* Fe₂Ni (space group Cmme, #67): PET-OMat-S (machine-learned potential) V/N 11.3 Å3/atom
* ZnCdRh₄O₈ (space group F4̄3m, #216): SevenNet-l3i5 (machine-learned potential) V/N 12.2 Å3/atom
* Mg₂ZnO₃ (space group P2₁/m, #11): PBEsol V/N 9.5 Å3/atom
* Sb4Se3Te3 (space group Pm): PBE+D3(BJ) V/N 29.2 Å3/atom
* Hf₂ZrSe₆ (space group P3̄1m, #162): SevenNet-l3i5+D3(BJ) (machine-learned potential) V/N 24.6 Å3/atom
* HfZrTi₂S₈ (space group P2, #3): WC V/N 20.0 Å3/atom
* Sc₃AlN₄ (space group R3̄m, #166): PBE V/N 10.7 Å3/atom
* Ga₃AlO₆ (space group R3, #146): r2SCAN+rVV10 V/N 9.3 Å3/atom
* BiSbS₃ (space group Cm, #8): PBE+D3(BJ) V/N 24.2 Å3/atom
* InAlO₃ (space group R32, #155): PBE V/N 11.0 Å3/atom
* Mg2BiSb3O12 (space group Cmm2): r2SCAN V/N 11.6 Å3/atom
* HfZrCN (space group P3m1): PBEsol V/N 12.1 Å3/atom
* InGa₂Sb₃ (space group P3m1, #156): PET-OMat-S (machine-learned potential) V/N 32.2 Å3/atom
* ZnPS₃ (space group C2/m, #12): PET-OMat-S+D3(BJ) (machine-learned potential) V/N 19.5 Å3/atom
* MgZnSiO₄ (space group Imma, #74): PBEsol V/N 9.6 Å3/atom
* GeBi₂Te₄ (space group R3m, #160): LDA V/N 31.3 Å3/atom; vs observed: GeBi2Te4 (R-3m): volume = 29.61 Å³/atom (diffraction)